Calculated properties

Pb3HfSn2O9 (space group Cmmm) (on the lattice of Pb3HfTi2O9) was studied in PBEsol (remark: doubtful), where its hole mass (harmonic mean over directions) equals 0.509 m_e.
AlB3N3P (space group Cm) was studied in PBE+D3(BJ) (remark: doubtful), where its hole mass (harmonic mean over directions) equals 0.453 m_e.
Within rev-vdW-DF2, MgSn3O4 (space group P4mm) is found to have a hole mass (harmonic mean over directions) of 0.948 m_e.
K3ScCl6 (space group Fm-3m) was studied in PBEsol (remark: doubtful), where its hole mass (harmonic mean over directions) equals 2.100 m_e.
Within PBE, zinc-blende AlP (space group F-43m) (-0.8% biaxial strain in the (111) plane) is found to have a hole mass (harmonic mean over directions) of 0.352 m_e, an energy relative to the unstrained cell of 1.608 meV/atom and a mean in-plane stress, positive in tension of -1.510 GPa.
Within vdW-DF-cx, BHfN2Cl (space group I-4m2) is found to have a hole mass (harmonic mean over directions) of 0.952 m_e.
Within r2SCAN+D3(BJ), ordered GaSe0.625S0.375 (space group P3m1) is found to have a hole mass (harmonic mean over directions) of 0.392 m_e.
Sr2ZrTiO6 (space group P4/mmm) was studied in TPSS (remark: doubtful), where its hole mass (harmonic mean over directions) equals 1.385 m_e.
GeSn3S3Se5 (space group P3m1) was studied in r2SCAN+rVV10, where its hole mass (harmonic mean over directions) equals 0.719 m_e.
Within PBEsol, paraelectric LiTaO3 (at 8 GPa) is found to have a hole mass (harmonic mean over directions) of 0.705 m_e.
Within LDA, NaMnBi (space group P4/nmm) (+0.75% biaxial strain in the (110) plane) is found to have a hole mass (harmonic mean over directions) of 0.248 m_e and a largest spin moment on one atom of 3.723 μB. Experiment gives unstrained NaMnBi (P4/nmm) an ordered moment of 4.5 μB (powder, for Mn, 16 K, neutron diffraction).
pyrite-type RuS2 (space group Pa-3) was studied in PBEsol, where its hole mass (harmonic mean over directions) equals 0.903 m_e.
Within PBE+D3(BJ), Zn3SSeTe (space group P3m1) (-1.5% biaxial strain in the (0001) plane) is found to have a hole mass (harmonic mean over directions) of 0.231 m_e, an energy relative to the unstrained cell of 4.119 meV/atom and a mean in-plane stress, positive in tension of -1.900 GPa.
Within PBEsol, Ba2CdO3 (space group C2/c) (remark: doubtful) is found to have a hole mass (harmonic mean over directions) of 1.862 m_e.
Si (space group C2/m) (+3.6% uniaxial strain along [100], other dimensions held) was studied in GFN1-xTB (tight binding), where its hole mass (harmonic mean over directions) equals 0.368 m_e, its energy relative to the unstrained cell equals 9.782 meV/atom and its uniaxial stress, positive in tension equals 3.660 GPa. Measurements on unstrained Si (Fd-3m) find a hole mass of 0.52 m_e (density-of-states, heavy and light bands, split-off band excluded).
Within PBE, Li2NiP2O7 (space group Imma) (remark: doubtful) is found to have a hole mass (harmonic mean over directions) of 2.682 m_e.
Li9P2N (space group R-3m) (-3% biaxial strain in the (10-10) plane) was studied in GLLB-SC, where its hole mass (harmonic mean over directions) equals 1.130 m_e.
Sn3N4 (space group P31c) was studied in PBE (remark: doubtful), where its hole mass (harmonic mean over directions) equals 1.526 m_e.
Within r2SCAN+D3(BJ)-ATM, ZrSnHf2Si4O16 (space group Immm) (-2.4% biaxial strain in the (001) plane) is found to have a hole mass (harmonic mean over directions) of 1.569 m_e, an energy relative to the unstrained cell of 18.80 meV/atom and a mean in-plane stress, positive in tension of -12.67 GPa.
Within r2SCAN, NaBaHfBiO6 (space group F-43m) (remark: doubtful) is found to have a hole mass (harmonic mean over directions) of 1.436 m_e.
ordered Sn0.25Ge0.75Te (space group Cm) (+1.2% biaxial strain in the (001) plane) was studied in SCAN (remark: doubtful), where its hole mass (harmonic mean over directions) equals 0.077 m_e.
Within rVV10, Sn4S2TeSe (space group Pm) (+2.4% biaxial strain in the (001) plane) is found to have a hole mass (harmonic mean over directions) of 1.005 m_e, an energy relative to the unstrained cell of 6.170 meV/atom and a mean in-plane stress, positive in tension of 1.313 GPa.
W2MoO9 (space group Cmmm) (+1.5% uniaxial strain along [001]) was studied in PBEsol (remark: doubtful: the gap is so narrow that the bands may be inverted), where its hole mass (harmonic mean over directions) equals 1.887 m_e.
cubic CaTiO3 was studied in WC (remark: doubtful), where its hole mass (harmonic mean over directions) equals 1.148 m_e.
ScBN2 (space group Pmmn) (on the lattice of AlBN2) was studied in rev-vdW-DF2, where its hole mass (harmonic mean over directions) equals 0.740 m_e.
In2Ge2O7 (space group Fd-3m) was studied in MS2, where its hole mass (harmonic mean over directions) equals 1.770 m_e.
Within PBEsol, ordered SnS1.5Se0.5 (space group Ima2) (+2% biaxial strain in the (001) plane, other dimensions held) (remark: doubtful) is found to have a hole mass (harmonic mean over directions) of 0.804 m_e.
Mg3SiGe2N6 (space group C2/m) was studied in LDA (remark: doubtful), where its hole mass (harmonic mean over directions) equals 1.048 m_e.
LaLuAl2O6 (space group I-42m) (+2% biaxial strain in the (001) plane) was studied in PBE (remark: doubtful), where its hole mass (harmonic mean over directions) equals 1.250 m_e.
In6AlAs7 (space group Cm) was studied in r2SCAN+D3(BJ), where its hole mass (harmonic mean over directions) equals 0.069 m_e.
Within RPBE, ordered Ga0.75Al0.25N (space group Pm) is found to have a hole mass (harmonic mean over directions) of 0.582 m_e.
Within LDA, Ge2N2O (space group Cmc21) (-2.4% biaxial strain in the (100) plane) is found to have a hole mass (harmonic mean over directions) of 1.910 m_e.